Computed values

At the GGA-PBEsol level, MoN [P63/mmc] shows a density of states within about 0.4 eV of the Fermi energy of 0.426 states/eV per atom.
According to GGA-PBEsol, a neutral Ir vacancy in Ir2Pb2O7 [Fd-3m] (44-atom cell) (remark: doubtful: the moment doesn't fit the electron count, so bands are partly filled on this k-mesh) has a calculated E<sub>gap</sub> (HOMO-LUMO) of 0.000 eV.
According to GGA-PBEsol, Si<sub>5</sub>C [I-4m2] has a density of states within about 0.4 eV of the Fermi energy of 0.100 states/eV per atom.
In experiments on bulk InP (F-43m), the band gap is 1.42 eV (Varshni fit to 0 K). At the PBE0@PBE level, InP(110) (film thickness 8.4 Å) shows a calculated minimum direct energy gap of 2.502 eV.
According to GGA-PBE, a neutral lanthanum monovacancy in a sheet of LaTe<sub>3</sub> (32-atom simulation cell) (remark: doubtful) has a density of states within about 0.4 eV of the Fermi energy of 0.457 states/eV per atom.
At the DFT-LDA level, LiZn<sub>3</sub> [P6<sub>3</sub>/mmc] shows a density of states within about 0.4 eV of the Fermi energy of 0.218 states/eV per atom.
Experimentally, GeSe2 (layered, α-GeS2 type, P21/c) has a density of 4.39 g/cm³. According to PBE+D3(BJ), GeSe2 [P-3m1] has a unit-cell parameter a of 3.600 Å, a c-axis lattice parameter of 5.924 Å, a density ρ of 5.757 g/cm3, a nearest-neighbor distance averaged over all atoms of 2.573 Å and a mean interlayer distance of 5.924 Å.
At the revTPSS level, Pb<sub>4</sub>S<sub>2</sub>SeTe(100) [C2/m] (film thickness 21.1 Å) shows a calculated band-gap energy of 0.67 eV.
At the SevenNet-0 (machine-learned potential) level, Sn2Sb2Se2Te3 [Cm] shows a formation energy from the elements of -0.23 eV/atom.
According to DFT-LDA, a nanosheet of rhombohedral MoS<sub>2</sub> (2-layer) (remark: doubtful) has an electron effective mass of 0.74 m_e.
Experimentally, the (111) surface of Cu2O (Pn-3m) has an ionisation energy of 5.62 eV (cuprite, simple cubic, (111) face, 300 K, photoemission with 6 eV laser light). According to GGA-PBE, a (111)-oriented surface of cuprite (Cu<sub>2</sub>O) (film thickness 9.8 Å) has an E<sub>vac</sub> − E<sub>VBM</sub> of 4.81 eV.
According to GGA-PBEsol, a neutral nitrogen monovacancy (site 7 of 8) in Al<sub>3</sub>B<sub>5</sub>N<sub>8</sub> [Cm] (32-atom simulation cell) has a calculated E<sub>gap</sub> (HOMO-LUMO) of 0.000 eV.
According to GGA-PBE, GaAlNAs(11-20) [P3m1] (film thickness 5.3 Å) has an E<sub>vac</sub> − E<sub>VBM</sub> of 5.02 eV.
According to GGA-PBE, Sc<sub>2</sub>Pt(001) [Pnma] (film thickness 4.1 Å) has a surface energy γ of 1.09 J/m^2.
At the r²SCAN level, In<sub>4</sub>P<sub>3</sub>As(010) [Cm] (film thickness 6.3 Å) shows a conduction band minimum below the vacuum level of 4.13 eV.
At the PBE+D3(BJ) level, a nanosheet of WSSe [R3m] (3-layer) shows a nearest-neighbor distance averaged over all atoms of 2.454 Å, a distance between the outermost atomic planes of 15.70 Å and a mean interlayer distance of 6.218 Å.
At the r²SCAN+D3(BJ) level, a nanosheet of MoReS<sub>4</sub> [Pm] (1-layer) shows a formation energy from the elements of -0.65 eV/atom.
When Co3Sn2S2 (R-3m) is measured, the ordered moment is 0.269 μB (rhombohedral shandite-type kagome, for Co, 2 K, neutron powder diffraction). According to WC, Co3Sn2S2 [R-3m] has a largest atomic spin magnetic moment of 0.353 μ_B.
At the DFT-LDA level, a nanosheet of HfTaSe<sub>4</sub> [P2/m] (2-layer) shows a vacuum work function of 5.11 eV.
According to GGA-PBE, substitutional aluminum on the germanium site (site 2 of 2) in HfZrGe<sub>2</sub>O<sub>8</sub> [I-4] (site fraction 1/4) has a unit-cell parameter a of 4.912 Å, a c-axis lattice parameter of 10.61 Å, an average distance from the dopant site to its 4 nearest neighbors of 1.815 Å and a ΔV<sub>atom</sub>/V<sub>atom</sub> of -0.170 %.
At the DFT-LDA level, a neutral aluminum monovacancy in Ti<sub>6</sub>AlTlN<sub>2</sub> [Fm-3m] (40-atom supercell, elemental reference states) (remark: doubtful: it includes the strain energy of another functional's geometry) shows a formation energy E<sub>f</sub> of 3.04 eV.
According to GGA-PBE, GaSi<sub>11</sub>N<sub>16</sub> [Pm] has a unit-cell parameter a of 7.701 Å, a b of 5.890 Å and a c-axis lattice parameter of 7.733 Å.
According to DFT-LDA, MnCuZn<sub>2</sub>(110) [P4/mmm] (film thickness 7.7 Å) has a density of states within about 0.2 eV of the Fermi energy of 0.645 states/eV per atom, a spin polarization around the Fermi energy of -33.89 % and a largest atomic spin magnetic moment of 3.657 μ_B.
According to r²SCAN, substitutional iridium on the ruthenium site in LaRu<sub>2</sub>Cd<sub>2</sub>B [P4/mmm] (site fraction 1/8) has an energy of substitution of -0.81 eV.
According to PBE+D3(BJ)+SOC, AlIn<sub>7</sub>Te<sub>2</sub>Se<sub>3</sub>S<sub>3</sub> [P3m1] has a ΔH<sub>mix</sub> relative to In<sub>8</sub>Te<sub>2</sub>Se<sub>3</sub>S<sub>3</sub> (P3m1) and Al<sub>8</sub>Te<sub>2</sub>Se<sub>3</sub>S<sub>3</sub> (P3m1) of 8.468 meV/atom.
At the GGA-PBEsol level, Fe<sub>4</sub>CoPt<sub>2</sub>Ni [Amm2] shows a unit-cell parameter a of 4.198 Å, a b of 5.160 Å and a c-axis lattice parameter of 8.947 Å.
According to PBEsol+D3(BJ), a nanosheet of Cu<sub>2</sub>Sb<sub>2</sub>Se<sub>5</sub> [P-3m1] (2-layer) has a vacuum work function of 4.73 eV.
According to r²SCAN, a neutral tantalum monovacancy in C15 TaV<sub>2</sub> (24-atom simulation cell) has an average outward movement of the atoms coordinating the defect site of 0.051 Å and a max. displacement of host atoms of 0.082 Å.
According to GGA-PBEsol, TiNbRu<sub>2</sub> [Fm-3m] has a density of states within about 0.4 eV of the Fermi energy of 1.108 states/eV per atom.
At the GGA-PBEsol level, substitutional carbon on the nitrogen site (site 1 of 2) in beta-Si<sub>3</sub>N<sub>4</sub> (x_C = 12.5%) shows a unit-cell parameter a of 7.762 Å, a c-axis lattice parameter of 2.884 Å, an average distance from the dopant site to its 3 nearest neighbors of 1.835 Å and a ΔV<sub>atom</sub>/V<sub>atom</sub> of 2.630 %.
According to GGA-PBE, the (11-20) surface of Si2GeSn [P3m1] (4.0 Å film, hydrogen-capped) has an E<sub>vac</sub> − E<sub>VBM</sub> of 5.24 eV.
At the rev-vdW-DF2 level, AlIn<sub>2</sub>Ga<sub>9</sub>N<sub>12</sub> [Cm] (remark: doubtful: it includes the strain energy of another functional's geometry) shows a formation energy from the elements of -0.54 eV/atom.